First-principles data

HSE06+D3 run on C16H24Br4CuN2 (space group #5) finished: crystal density = 1.954 g/cm^3, average distance from each atom to its closest neighbor = 1.228 Å, a-axis length = 10.36 Å, b lattice parameter = 7.397 Å, unit cell dimension c = 13.98 Å, conventional unit-cell parameter β = 95.04 degrees
r2SCAN meta-GGA run on MgSc3Ru6Ni2 (space group R3m) finished: crystal density = 7.937 g/cm^3, average distance from each atom to its closest neighbor = 2.675 Å, a-axis length = 5.074 Å, unit cell dimension c = 24.86 Å, average distance from the Mg site to its 16 nearest neighbors = 3.002 Å
GGA-PBEsol run on UAsS (space group #129) finished: crystal density = 10.01 g/cm^3, average distance from each atom to its closest neighbor = 2.723 Å, a-axis length = 3.801 Å, unit cell dimension c = 7.924 Å, average distance from the S site to its 5 nearest neighbors = 2.740 Å; vs experiment: density 9.326 g/cm³ (PbFCl type, X-ray diffraction), a = 3.877, c = 8.162 Å (X-ray powder diffraction)
r2SCAN meta-GGA run on CuGa2Te4 (copper gallium telluride) (space group #40) finished: crystal density = 5.757 g/cm^3, average distance from each atom to its closest neighbor = 2.587 Å, a-axis length = 8.305 Å, b lattice parameter = 8.434 Å, unit cell dimension c = 11.75 Å
r2SCAN meta-GGA run on intermetallic Rh6PtCu (space group #12) finished: crystal density = 13.28 g/cm^3, average distance from each atom to its closest neighbor = 2.644 Å, a-axis length = 8.481 Å, b lattice parameter = 3.802 Å, unit cell dimension c = 7.593 Å, conventional unit-cell parameter β = 116.5 degrees
r2SCAN+rVV10 run on NbWTi2Te8 (space group Pmm2) finished: crystal density = 7.085 g/cm^3, average distance from each atom to its closest neighbor = 2.760 Å, a-axis length = 3.688 Å, b lattice parameter = 13.88 Å, unit cell dimension c = 6.378 Å, average distance from the Ti site to its 8 nearest neighbors = 3.000 Å
r2SCAN meta-GGA run on Mg2CdSnSe4 (magnesium cadmium tin selenide) (space group #47) finished: crystal density = 5.349 g/cm^3, average distance from each atom to its closest neighbor = 2.810 Å
r2SCAN meta-GGA run on intermetallic Cu3AgSn5 (space group #119) finished: crystal density = 7.819 g/cm^3, average distance from each atom to its closest neighbor = 2.703 Å, a-axis length = 4.477 Å, unit cell dimension c = 18.90 Å, average first-shell bond length around the Sn site = 2.897 Å
r2SCAN meta-GGA run on ZrCu2Sb (zirconium copper antimonide) (space group #194) finished: crystal density = 8.234 g/cm^3, average distance from each atom to its closest neighbor = 2.602 Å, a-axis length = 4.362 Å, unit cell dimension c = 8.325 Å, average distance from the Cu site to its 11 nearest neighbors = 2.807 Å
r2SCAN meta-GGA run on tantalum monophosphide (space group #225) finished: crystal density = 10.96 g/cm^3, average distance from each atom to its closest neighbor = 2.523 Å, a-axis length = 5.046 Å, shortest interatomic distance involving Ta = 2.523 Å; vs experiment: TaP (NbAs type, I41md): density 10.9 g/cm³
GGA-PBEsol run on InNbCl5 (indium niobium chloride) (space group #74) finished: crystal density = 2.878 g/cm^3, average distance from each atom to its closest neighbor = 2.483 Å, a-axis length = 8.319 Å, b lattice parameter = 9.470 Å, unit cell dimension c = 11.28 Å, average first-shell bond length around the Cl site = 2.389 Å
rev-vdW-DF2 run on Fe2S2ClI (space group Pmm2) finished: crystal density = 4.682 g/cm^3, average distance from each atom to its closest neighbor = 2.320 Å, a-axis length = 3.418 Å, b lattice parameter = 4.392 Å, unit cell dimension c = 7.989 Å, average distance from the Fe site to its 6 nearest neighbors = 2.324 Å